Calculated properties

TiCd [P4/nmm, no. 129], +1% biaxial strain in the (001) plane | PBEsol | density of states within about 0.2 eV of the Fermi level 0.645 states/eV per atom | mean Fermi velocity 3.407 10⁵ m/s | Drude plasma energy (mean over directions) 4.204 eV | Drude plasma energy (in the basal plane) 4.386 eV | Drude plasma energy (along c) 3.812 eV | resistivity times mean free path, ρλ (mean over directions) 15.06 10⁻¹⁶ Ω m²
CdO [Fm-3m, no. 225], at 4 GPa | WC | calculated band gap 0.00 eV [expt.: CdO (Fm-3m) at ambient pressure: optical gap 2.1 eV (mostly optical data, may exceed electronic gap)]
rocksalt YSe [Fm-3m, no. 225] | WC | density of states within about 0.2 eV of the Fermi level 0.495 states/eV per atom | mean Fermi velocity 8.491 10⁵ m/s | Drude plasma energy (mean over directions) 6.502 eV | resistivity times mean free path, ρλ (mean over directions) 10.54 10⁻¹⁶ Ω m²
B3NP2 [Imm2] | PET-OMat-S (machine-learned potential) (remark: doubtful) | mean lattice thermal conductivity at 300 K 103.8 W/(m K) | mean lattice thermal conductivity at 300 K with a single isotope of each element 109.0 W/(m K)
hcp Li | revPBE | density of states within about 0.4 eV of the Fermi level 0.468 states/eV per atom
GaBPSb [P3m1] | PBEsol | mean electron mass 0.37 electron masses
AgCuAl [P3m1], on the lattice of NiCuAl | PBEsol | resistivity from phonons at 300 K (in the basal plane) 4.067 μΩ cm | resistivity from phonons at 300 K (along c) 2.916 μΩ cm | electron-phonon coupling constant λ 0.192 | electrons' mean free path at 300 K 26.29 nm
TiSiC2 [P-4m2] | LDA (remark: doubtful: the gap is so narrow that the bands may be inverted) | mean electron mass 0.44 electron masses
ordered Sn<sub>0.25</sub>Si<sub>0.75</sub> [Fmm2, no. 42] | r2SCAN | volume 24.7 Å³ per atom
φ-AgIn<sub>2</sub> [I4/mcm, no. 140] | r2SCAN | resistivity at 300 K 13.8 μΩ cm
InAlSb2 [P-4m2], on the lattice of GaAlSb2 | LDA | hole mass (harmonic mean over directions) 0.127 m_e
ScAlN2 [P3m1] | LDA | volume 11.9 Å³ per atom
AuCd [P6<sub>3</sub>/mmc, no. 194] | PBEsol | calculated band gap 0.00 eV
wurtzite AlN [P63mc], +1% biaxial strain in the (0001) plane | GW (G0W0 from PBEsol) | calculated smallest direct gap 5.733 eV [expt.: unstrained AlN (P63mc): band gap 6.0 eV (direct)]
InSn<sub>3</sub> [I4/mmm, no. 139] | r2SCAN+rVV10 (remark: doubtful: the k-mesh, or the interpolation on it, may be too coarse) | density of states within about 0.4 eV of the Fermi level 0.450 states/eV per atom
Zr<sub>2</sub>Ag [I4/mmm, no. 139], -0.75% biaxial strain in the (001) plane | PET-OMat-S (machine-learned potential) | lowest optical phonon at the zone centre (negative if imaginary) 110.9 cm⁻¹
nickeline (NiAs) [P6<sub>3</sub>/mmc, no. 194] | PBEsol | resistivity times mean free path, ρλ (in the basal plane) 8.456 10⁻¹⁶ Ω m² | resistivity times mean free path, ρλ (along c) 7.748 10⁻¹⁶ Ω m²
B2 CsI | AM05 | shear modulus (Hill average) 7.30 GPa | Young's modulus (Hill average) 18.10 GPa | elastic constant C11 24.43 GPa | elastic constant C12 5.21 GPa | elastic constant C44 6.06 GPa [expt.: shear modulus 7.24 GPa (CsCl type, 298 K, Hill average of measured single-crystal constants, ultrasonic pulse), Young's modulus 18 GPa (cubic, 293 K, polycrystal average from single-crystal data), C11 24.6 GPa (CsCl structure, 298 K, adiabatic), C12 6.59 GPa (CsCl type, single crystal, 286 K, adiabatic), C44 6.29 GPa (CsCl type, single crystal, 298 K)]
NiCuIn [I4mm] | PBEsol | lowest optical phonon at the zone centre (negative if imaginary) 152.1 cm⁻¹
cubic CoSe2 [Pa-3] | PBEsol | density of states within about 0.4 eV of the Fermi level 0.716 states/eV per atom | shear modulus (Hill average) 81.22 GPa | Young's modulus (Hill average) 201.7 GPa | elastic constant C11 269.1 GPa | elastic constant C12 60.67 GPa | elastic constant C44 68.71 GPa
4H-Ag, at 2.5 GPa | PBEsol | volume 16.4 Å³ per atom [expt.: Ag (P63/mmc) at ambient pressure: volume 18.04 Å³/atom (diffraction)]
Ca$_{2}$N$_{2}$Pb [I4/mmm] | PBEsol | shear modulus (Hill average) 61.09 GPa | Young's modulus (Hill average) 147.1 GPa | elastic constant C11 158.6 GPa | elastic constant C12 44.54 GPa | elastic constant C13 39.76 GPa | elastic constant C33 181.1 GPa
chalcopyrite ZnSiAs2 [I-42d], on the lattice of ZnGeAs2 | PBEsol | mean distance to the nearest neighbour 2.425 Å | mean distance from the Si site to its 4 nearest neighbours 2.406 Å
C [R-3m], -1.5% biaxial strain in the (0001) plane | rev-vdW-DF2 | lattice constant a 2.428 Å | lattice constant c 20.16 Å | density 2.325 g/cm³ | mean distance to the nearest neighbour 1.402 Å | shortest distance from C to its first shell of neighbours 1.402 Å | longest distance from C to its first shell of neighbours 1.402 Å [expt.: unstrained C (hexagonal, P63/mmc): density 2.25 g/cm³ (293 K)]
InPS<sub>4</sub> [I-4, no. 82] | PET-OMat-S+D3(BJ) (machine-learned potential) | elastic constant C44 21.78 GPa | Poisson's ratio (Hill average) 0.277 | longitudinal speed of sound in a polycrystal 3.474 km/s | transverse speed of sound in a polycrystal 1.930 km/s | elastic Debye temperature 223.1 K [expt.: C44 22.8 GPa (Brillouin scattering)]
delafossite CuInO2 [R-3m] | PBEsol | mean electron mass 0.51 electron masses
BN [Fmm2, no. 42] | HSE06 | calculated smallest direct gap 5.911 eV [expt.: BN (hexagonal (layered), P63/mmc): smallest direct gap 6.42 eV (film, 300 K, photocurrent excitation spectroscopy)]
rock-salt PbSe [Fm-3m], -0.8% biaxial strain in the (001) plane | LDA (remark: without LO-TO splitting) | top optical phonon 54 cm⁻¹ [expt.: unstrained PbSe (Fm-3m): zone-centre TO phonon 44 cm⁻¹ (300 K)]
ZrTaNb<sub>2</sub>N<sub>4</sub> [P4mm, no. 99] | PET-OMat-S (machine-learned potential) | elastic constant C44 50.99 GPa | Poisson's ratio (Hill average) 0.336 | longitudinal speed of sound in a polycrystal 6.651 km/s | transverse speed of sound in a polycrystal 3.308 km/s | elastic Debye temperature 493.3 K
hcp Mg [P63/mmc] | PBE | density of states within about 0.2 eV of the Fermi level 0.430 states/eV per atom | mean Fermi velocity 9.420 10⁵ m/s
Hf<sub>2</sub>VCN<sub>2</sub> [P3m1, no. 156] | r2SCAN | volume 10.9 Å³ per atom
rocksalt MgS, +3% uniaxial strain along [001] | revPBE+D3(BJ) | energy relative to the unstrained cell 6.908 meV/atom | uniaxial stress, positive in tension 4.288 GPa